Calculated properties

rhombohedral GaBSb2 in R3m, no. 160, germanium-on-antimony substitution (Ge_Sb) (next to 1 B and 3 Ga), 12.5% Ge
functional: r2SCAN meta-GGA
a-axis lattice constant: 3.946 Å
mean dopant–neighbour distance over the 4 closest atoms: 2.321 Å
ΔV/V (per-atom volumes): -3.946 %

rhombohedral ZnSnS2 in R3m, no. 160
functional: rev-vdW-DF2
a-axis lattice constant: 3.849 Å
c-axis lattice parameter: 23.27 Å
density: 4.142 g/cm^3
mean nearest-neighbor separation: 2.442 Å
average layer-to-layer distance: 7.757 Å

trigonal CaInAl2As in P3m1, no. 156
functional: GGA-PBE
a-axis lattice constant: 4.384 Å
c-axis lattice parameter: 7.384 Å

tetragonal rutile VO2
functional: GGA-PBEsol
a-axis lattice constant: 4.540 Å
c-axis lattice parameter: 2.806 Å
density: 4.763 g/cm^3
mean nearest-neighbor separation: 1.907 Å
closest atom–atom distance: 1.907 Å
experiment: a = 4.555, c = 2.851 Å (rutile, metallic phase, above 340 K transition), density 4.65 g/cm³ (C4 (rutile type))

C49 TiSi2
functional: GGA-PBEsol
a-axis lattice constant: 3.518 Å
cell length b: 13.35 Å
c-axis lattice parameter: 3.556 Å
density: 4.139 g/cm^3
mean nearest-neighbor separation: 2.486 Å
closest atom–atom distance: 2.393 Å
experiment: density 3.85 g/cm³ (C49, X-ray); TiSi2 (Cmcm): a = 3.55, b = 13.49, c = 3.55 Å (film, X-ray diffraction, on the paper's own axes)

tetragonal LiTiO2 in I4_1/amd, no. 141
functional: GGA-PBE
a-axis lattice constant: 4.071 Å
c-axis lattice parameter: 8.501 Å

ζ-Fe2N
functional: GGA-PBE
a-axis lattice constant: 4.336 Å
cell length b: 5.469 Å
c-axis lattice parameter: 4.748 Å
density: 7.415 g/cm^3
mean nearest-neighbor separation: 1.874 Å
closest atom–atom distance: 1.874 Å
experiment: a = 4.437, b = 5.541, c = 4.843 Å (on the paper's own axes); Fe2N (phase not stated): density 7.08 g/cm³ (X-ray density)

trigonal Sn3Ge2Si in P3m1, no. 156, phosphorus-on-germanium substitution (P_Ge) (next to 4 Sn), 25% P
functional: GGA-PBE
a-axis lattice constant: 4.391 Å
c-axis lattice parameter: 10.47 Å
mean dopant–neighbour distance over the 4 closest atoms: 2.628 Å
ΔV/V (per-atom volumes): -0.049 %